compound	symmetry	case	method	remark	net moment [μB per atom]	measured
tetragonal CoRh8	#139	P = 8 GPa	GGA-PBEsol	-	0.14	-
Fe2PtPd3Rh2	Pmmm	-	r²SCAN	-	1.23	-
tetragonal Co2CeBaO6	#123	P = 4 GPa	optPBE-vdW	doubtful	0.02	-
Mg6MnO8	Fm-3m	-0.5% uniaxial strain along [001]	DFT-LDA	-	0.20	-
isoferroplatinum (Pt3Fe)	-	uniaxial [111] strain of -0.8%	mBEEF	not the ground state	1.10	unstrained Pt3Fe (disordered, Fm-3m): saturation moment per atom 1 μB (disordered by plastic deformation, 24.9 at.% Fe)
hexagonal GaCoU	#189	-	GGA-PBEsol	-	0.35	saturation moment per atom 0.1867 μB (1.8 K, spontaneous magnetisation along c)
cubic CoPt7	#225	-	optB86b-vdW	doubtful	0.47	-
Mn2CrTiS6	R3	-	GGA-PBEsol	not the ground state	0.60	-
tetragonal CoIr3	#139	uniaxial [001] strain of +1%	r²SCAN	-	0.66	-
hexagonal InAu2Co2Sb	#187	-	GGA-PBEsol	-	0.16	-
trigonal VInBaF6	#156	up-up-down spin configuration	HSE12	-	0.07	-
monoclinic NiPt4Co2Fe	#10	-	GGA-PBEsol	-	1.08	-